- tetragonal LaTi<sub>2</sub>SnC (space group P4/mmm): DFT (LDA) magnetization M 0.15 Bohr magnetons per atom
- Ca4TeSeF4 (space group Cmmm), +3% biaxial strain in the (001) plane: optPBE-vdW lowest ω<sub>opt</sub>(Γ) (< 0 if imaginary) 46.17 cm⁻¹
- monoclinic ordered Cd<sub>0.75</sub>Zn<sub>0.25</sub>O (space group Pm): DFT-PBEsol lowest ω<sub>opt</sub>(Γ) (< 0 if imaginary) 46.65 cm⁻¹
- hexagonal PbHgSeTe (space group P-6m2): optB88-vdW (remark: without LO-TO splitting) highest-frequency Γ mode without LO–TO splitting 139 cm⁻¹
- rock-salt TlI, with the lattice vectors of TlAt: DD-r2SCANH calculated direct band gap 3.537 eV [measured: unstrained TlI (Cmcm): band gap 2.8 eV]
- rhombohedral In<sub>6</sub>AlP<sub>7</sub> (space group R3m): DFT-PBEsol lowest ω<sub>opt</sub>(Γ) (< 0 if imaginary) 31.07 cm⁻¹
- triclinic ordered Sn<sub>0.75</sub>Ge<sub>0.25</sub>S<sub>2</sub> (space group P1): DFT-PBEsol electron effective mass 0.31 m_0
- AlRuGa (space group Cmcm), on the lattice of MgRuGa: HSEsol calculated energy gap 0.00 eV
- VRh3 (space group Pm-3m), +1.2% uniaxial strain along [001]: DFT (r2SCAN) mean atomic volume 13.5 Å³ per atom [measured: unstrained VRh3 (Pm-3m): volume 13.55 Å³/atom (diffraction)]
- NaK3TiS4 (space group P-43m): DFT-PBEsol electron effective mass 1.55 m_0
- monoclinic Ag<sub>2</sub>Ga<sub>2</sub>Te<sub>3</sub>S (space group C2): DFT (r2SCAN) mean atomic volume 28.1 Å³ per atom
- orthorhombic Ca<sub>2</sub>SiGeO<sub>6</sub> (space group Pmc2<sub>1</sub>): MACE-MPA-0 (machine-learned potential) mean atomic volume 13.4 Å³ per atom